## orthorhombic germanium monosulfide (Pnma)
r2SCAN+rVV10 results
remark: without LO-TO splitting
maximum zone-center phonon frequency (no LO-TO splitting): 340 cm^-1

## Ti3Sn (Pm-3m)
PBEsol results
remark: without LO-TO splitting
maximum zone-center phonon frequency (no LO-TO splitting): 248 cm^-1

## WSSe (Pm), -3.6% biaxial strain in the (001) plane
r2SCAN+D3(BJ)-ATM results
remark: without LO-TO splitting
maximum zone-center phonon frequency (no LO-TO splitting): 440 cm^-1
expt.: WSSe (Janus 2H-type monolayer, P3m1): highest zone-centre phonon 423 cm⁻¹ (monolayer, 10 K, Raman)

## GeSb2Se4 (I-4m2)
PET-MAD-S 1.6 (machine-learned potential) results
remark: without LO-TO splitting
maximum zone-center phonon frequency (no LO-TO splitting): 138 cm^-1